{"compound": "Ta3Re4Al(102) slab", "space_group": "No. 139", "method": "DFT (PBEsol)", "vacuum work function [eV]": 4.37}
{"compound": "Ti6Ru7Be", "space_group": "R-3", "system": "(21-34) surface", "method": "DFT (r2SCAN)", "vacuum work function [eV]": 3.91}
{"compound": "Ca3Pt2", "space_group": "P4/mbm", "system": "(301) surface", "method": "DFT (r2SCAN)", "vacuum work function [eV]": 3.00}
{"compound": "KCuAu4(100) slab", "space_group": "No. 65", "method": "DFT (r2SCAN)", "vacuum work function [eV]": 4.06}
{"compound": "Ir2GeSb", "space_group": "P21/m", "system": "(011) surface", "method": "DFT (r2SCAN)", "vacuum work function [eV]": 4.77}
{"compound": "YPd", "space_group": "P213", "system": "(100) surface", "method": "DFT (r2SCAN)", "vacuum work function [eV]": 3.33}
{"compound": "perovskite SrIrO3", "space_group": "Pnma", "system": "(100) surface", "method": "DFT (r2SCAN)", "vacuum work function [eV]": 5.16, "measured": "SrIrO3 (orthorhombic perovskite, Pnma): work function = 5.3 eV (film, XPS secondary electron cut-off)"}
{"compound": "Pt8Al", "space_group": "Cmmm", "system": "(151) surface", "method": "DFT (r2SCAN)", "vacuum work function [eV]": 5.29}